DFT results

With r²SCAN, we obtain for ω-Ti (at 12 GPa) a computed band gap of 0.00 eV. Experimentally, Ti (P63/mmc) at ambient pressure has a band gap of 0 eV (a metal, no gap).